DFT results

Within PBEsol, HfSeH2 in R3m (remark: without LO-TO splitting) is found to have a highest zone-center phonon frequency of 1409 cm⁻¹. NbPt in Pmma was studied in r2SCAN (remark: without LO-TO splitting), where its highest zone-center phonon frequency equals 207 cm⁻¹. Within PBEsol, Sr3Fe2PbO9 in P-3m1 (remark: doubtful: it relaxed to a cell whose proportions differ from the given one's by over 8%) is found to have a lowest optical phonon at the zone centre (negative if imaginary) of -66.68 cm⁻¹. AuCuHf in P4/nmm was studied in r2SCAN, where its resistivity times mean free path, ρλ (along c) equals 39.08 10⁻¹⁶ Ω m². Within r2SCAN, BaSbY in P4/nmm is found to have a bulk modulus of 28 GPa. Within MACE-MPA-0 (machine-learned potential), CdGeO6Te in P312 is found to have an elastic constant C44 of 35.44 GPa, a Poisson's ratio (Hill average) of 0.309, a longitudinal speed of sound in a polycrystal of 5.519 km/s, a transverse speed of sound in a polycrystal of 2.904 km/s and an elastic Debye temperature of 416.4 K. Within WC, Co5NiTi in P4/mmm (remark: doubtful: it includes the strain energy of another functional's geometry) is found to have a formation energy of 0.23 eV per atom. GeMoO4 in I41md was studied in r2SCAN, where its density of states within about 0.4 eV of the Fermi level equals 0.150 states/eV per atom, its spin polarisation near the Fermi level equals 95.85 %, its highest zone-centre vibration of the computed cell equals 753.1 cm⁻¹ and its largest spin moment on one atom equals 1.275 μB. Within r2SCAN, BrFOSn2 in Cmme (under +5.4% shear between [010] and [001]) is found to have an energy relative to the unstrained cell of -0.404 meV/atom and a shear stress of 0.607 GPa. ordered Si0.5Sn0.5 in Pnnm was studied in r2SCAN, where its volume equals 27.0 Å³ per atom. Within HSE06, RbICl in Cm is found to have a computed smallest direct gap of 3.047 eV. Within r2SCAN, AuBi3Ni in P21/m (under +4.5% shear between [010] and [001]) (remark: without LO-TO splitting) is found to have a highest zone-center phonon frequency of 205 cm⁻¹. Within r2SCAN, Sn3Ge5 in Cm is found to have a lattice constant a of 15.80 Å, a lattice constant b of 4.242 Å, a lattice constant c of 7.344 Å, a density of 5.474 g/cm³, a mean distance to the nearest neighbour of 2.536 Å and a β of the conventional cell of 117.6 °. GeNiTi in Pnma ((001)-plane biaxial strain: +0.75%) was studied in r2SCAN, where its longest distance from Ti to its first shell of neighbours equals 2.989 Å and its strain normal to the (001) plane equals -0.564 %. Within revTPSS, mercury indium selenide in P-42m is found to have a volume of 29.3 Å³ per atom. Measurements on HgIn2Se4 (I-4) find a volume of 28.00 Å³/atom (diffraction). Within PET-OMAD-S (machine-learned potential), Ba3S2Te in P-3m1 (with the lattice vectors of Pb3S2Te) is found to have a lowest optical phonon at the zone centre (negative if imaginary) of 91.25 cm⁻¹. Ag6TeSe6 in R-3m was studied in PBEsol, where its volume equals 23.4 Å³ per atom. InIr2SiSr2 in P4mm was studied in r2SCAN, where its volume equals 24.4 Å³ per atom. Within HSE06, Ca2NH in R3m is found to have a volume of 16.5 Å³ per atom. As measured, Ca2NH (Fd-3m) has a volume of 16.28 Å³/atom (293 K, diffraction). Within Stillinger-Weber (force field), Cd2S2Se3Zn3 in Imm2 ((001)-plane biaxial strain: +0.5%) is found to have an energy relative to the unstrained cell of 0.385 meV/atom and a mean in-plane stress, positive in tension of 0.531 GPa. NbTiVW in F-43m (at 1.5 GPa) was studied in MACE-MPA-0 (machine-learned potential), where its volume equals 15.9 Å³ per atom. Ir2LiY2 in Immm was studied in r2SCAN, where its volume equals 19.9 Å³ per atom. Within PBEsol, N2STa3 in P63/mmc is found to have a density of 13.94 g/cm³, a mean distance to the nearest neighbour of 2.244 Å, a lattice constant a of 3.113 Å, a lattice constant c of 17.12 Å and a mean distance from the N site to its 6 nearest neighbours of 2.188 Å. Within PBEsol, Ag3AsSe4 in P-43m is found to have a bulk modulus of 58 GPa.